Comparing methods with experiment: volume

SrTeO3 (C2). Calculations give 18.05 Å³/atom with DFT-r2SCAN. Experiment gives 17.89 Å³/atom (295 K, diffraction).

Pb2V2O7 (P21/c). Calculations give 15.01 Å³/atom with r²SCAN+U, 15 Å³/atom with DFT-r2SCAN, 14.61 Å³/atom with r²SCAN+U+rVV10 and 14.59 Å³/atom with r²SCAN+rVV10. In the lab it is 14.87 Å³/atom (diffraction) and 14.86 Å³/atom (diffraction).

alpha-CsSb. Calculations give 49.92 Å³/atom with DFT-PBE, 43.9 Å³/atom with DFT (LDA), 49.87 Å³/atom with PET-OMat-S (machine-learned potential), 48.71 Å³/atom with DFT-HSE06, 48.33 Å³/atom with DFT-r2SCAN and 45.64 Å³/atom with DFT-PBEsol. Experiment gives 46.16 Å³/atom (diffraction).

PTeCl9 (Ima2). Calculations give 28.22 Å³/atom with r²SCAN+D4 and 27.63 Å³/atom with r²SCAN+rVV10. Experiment gives 28.65 Å³/atom (diffraction).

C5H6ClN3O (P21/c). Calculations give 9.98 Å³/atom with r²SCAN+rVV10. In the lab it is 10.41 Å³/atom (100 K, diffraction).

cubic perovskite CsHgF3. Calculations give 20.4 Å³/atom with DFT-PBE, 19.63 Å³/atom with DFT-HSE06, 18.16 Å³/atom with DFT (LDA), 19.23 Å³/atom with SCAN, 19.59 Å³/atom with PBE0, 19.29 Å³/atom with DFT-r2SCAN, 19.2 Å³/atom with DFT-PBEsol and 19.32 Å³/atom with PBE+D3(BJ). In the lab it is 19.09 Å³/atom (diffraction).

BaAu5 (P6/mmm). Calculations give 20.79 Å³/atom with DFT (LDA), 22.26 Å³/atom with DFT-r2SCAN, 21.89 Å³/atom with r²SCAN+D3(BJ), 21.42 Å³/atom with DFT-PBEsol, 21.78 Å³/atom with r²SCAN+rVV10, 21.5 Å³/atom with revTPSS, 23 Å³/atom with PET-OMat-S (machine-learned potential) and 22.38 Å³/atom with DFT-HSE06. Experiment gives 21.23 Å³/atom (diffraction).

YbCr2Al20 (Fd-3m). Calculations give 15.99 Å³/atom with DFT-r2SCAN. In the lab it is 16.48 Å³/atom (293 K, diffraction).

α-Cu(H2PO2)2. Calculations give 10.26 Å³/atom with r²SCAN+rVV10. In the lab it is 10.84 Å³/atom (270 K, diffraction).

Tm2Al3Si2 (C2/m). Calculations give 18.32 Å³/atom with DFT-r2SCAN. In the lab it is 18.33 Å³/atom (diffraction).

K5NaCe2(SO4)6 (C2/m). Calculations give 14.32 Å³/atom with r²SCAN+U. In the lab it is 14.30 Å³/atom (173 K, diffraction).

BaCu2Si2O7 (Pnma). Calculations give 13.02 Å³/atom with DFT-r2SCAN and 13.04 Å³/atom with r²SCAN+U. Measurements give 13.04 Å³/atom (diffraction), 12.99 Å³/atom (diffraction), 12.93 Å³/atom (diffraction) and 12.96 Å³/atom (diffraction).

PrBi2O4Cl (P4/mmm). Calculations give 16.83 Å³/atom with DFT-PBEsol, 17.36 Å³/atom with r²SCAN+rVV10, 17.69 Å³/atom with DFT-r2SCAN, 18.24 Å³/atom with MACE-MPA-0 (machine-learned potential) and 17.32 Å³/atom with vdW-DF-cx. In the lab it is 17.28 Å³/atom (diffraction).

Cs2LiIr(CN)6 (Fm-3m). Calculations give 19.24 Å³/atom with DFT-r2SCAN, 19.79 Å³/atom with MACE-MPA-0 (machine-learned potential), 19.06 Å³/atom with DFT-PBEsol, 18.78 Å³/atom with r²SCAN+rVV10 and 17.91 Å³/atom with DFT (LDA). In the lab it is 19.25 Å³/atom (diffraction).

Bi2Mo2O9 (P21/c). Calculations give 15.08 Å³/atom with PBE0, 14.84 Å³/atom with DFT-r2SCAN, 15.51 Å³/atom with PBE+U, 14 Å³/atom with DFT (LDA), 14.78 Å³/atom with r²SCAN+D4, 15.51 Å³/atom with DFT-PBE, 14.63 Å³/atom with DFT-PBEsol and 14.43 Å³/atom with HSEsol. In the lab it is 14.81 Å³/atom (diffraction).

C4H26B14N4O26 (P-1). Calculations give 8.66 Å³/atom with r²SCAN+rVV10. Experiment gives 8.89 Å³/atom (293 K, diffraction).